First-principles data

Q: What does LDA (VWN) give for trigonal PtS₂O₆F₂ in P3̄?
A: The calculated E_gap is 0.00 eV.

Task: estimate the r²SCANh result for tetragonal CdMg₃S₄ in I4̄2m.
Answer: calculated minimum direct band gap 3.918 eV

Q: What does r2SCAN give for tetragonal Sc₂RuAu in P4/mmm?
A: The N(E) within ~0.4 eV of EF is 0.504 states/eV per atom.

Q: What does LMBJ give for monoclinic Sr₂AuAsO₆ in C2/m ((010) biaxial strain, ε = -1.5%)?
A: The calculated minimum direct band gap is 2.652 eV.

Q: What does PBEsol give for WCu4 in I4/m?
A: The elastic constant C33 is 274.3 GPa, the elastic constant C44 is 70.76 GPa, the Poisson's ratio from the Hill-averaged bulk and shear moduli is 0.410, the longitudinal sound speed in the polycrystalline material is 4.611 km/s, the S-wave velocity of the polycrystalline material is 1.796 km/s and the Debye temperature from elastic constants is 262.9 K.

Q: What does r²SCAN+rVV10 give for NbCr3C4 in Fmm2?
A: The calculated E_gap is 0.00 eV.

Q: What does CAM-B3LYP give for monoclinic Na₂PdO₃ in C2/m?
A: The calculated E_gap is 5.92 eV.

Q: What does HSE06+D3(BJ) give for monoclinic C₁₂H₄Cl₄S₄ in P2₁/c (at 3 GPa)?
A: The effective mass of electrons is 6.78 m₀.

Task: estimate the HSE06 result for PbV2O6 in P-31m.
Answer: calculated minimum direct band gap 1.581 eV
In the lab, PbV2O6 (Pnma) shows a band gap of 2.6 eV.

Q: What does HSE06+D3 give for thiourea (CH₄N₂S) in Pnma?
A: The effective mass of electrons is 1.34 m₀.

Q: What does evGW@r²SCAN give for C5H6N2O5 in P-1?
A: The calculated E_gap is 5.92 eV.

Task: estimate the GW (G0W0@PBEsol) result for α-Ta2C in P-3m1 (+3% biaxial strain in the (11-20) plane).
Answer: N(E) within ~0.2 eV of EF 0.220 states/eV per atom